Simulation summary

LDA predicts that Ca2CdSO6 (R-3) has a calculated Eg of 2.03 eV.

r²SCAN predicts that ordered Al0.75In0.25Se (#221) (-0.8% strain applied along the [110] axis) has a mean atomic volume of 21.6 A^3/atom.

r²SCAN gives RbPBr6 (#12) (+3% isotropic strain within the (001) plane) a wavenumber of the lowest-lying optical phonon at the Brillouin zone centre (negative if imaginary) of 24.10 cm-1.

PBEsol predicts that alarsite (aluminum arsenate) has a mean atomic volume of 13.9 A^3/atom. Experimentally, AlAsO4 (P3121) has a volume of 13.68 Å³/atom (diffraction).

r²SCAN predicts that Hg2Pd3 (#12) has a mean density of states in a window of roughly ±0.2 eV centred on EF of 0.384 states/eV per atom, a Voigt–Reuss–Hill shear modulus of 30.69 GPa, an E_VRH of 85.58 GPa, a ν_VRH of 0.395, a polycrystalline longitudinal elastic wave velocity vl of 3.533 km s⁻¹ and a polycrystalline transverse sound velocity of 1.475 km s⁻¹.

AM05 predicts that AgAlSiSe4 (#82) has an E_f of -0.51 eV/atom.

PBEsol gives Rb2TiBr2Cl4 (#139) a K0 of 13 GPa.

rev-vdW-DF2 predicts that Ga2Te3 (I41md) (+0.75% biaxial strain in the (001) plane) has a mean atomic volume of 36.2 A^3/atom.

PET-OMat-S (machine-learned potential) predicts that NbMo3Pd8 (C2/m) has an E_f of -0.19 eV/atom.

DD-RSH-CAM predicts that Y2CN2O2 (#164) (+3% isotropic strain within the (0001) plane) has a calculated lowest direct bandgap of 5.995 eV.

r²SCAN gives Ca2Pt2Cd (#71) a wavenumber of the lowest-lying optical phonon at the Brillouin zone centre (negative if imaginary) of 73.43 cm-1, an electron-phonon coupling constant λ of 0.245 and a 300 K electron mean free path of 14.77 nm.

PBEsol+D3 gives Al7PSb6 (#119) (remark: doubtful: it includes the strain energy of another functional's geometry) an E_f of -0.15 eV/atom.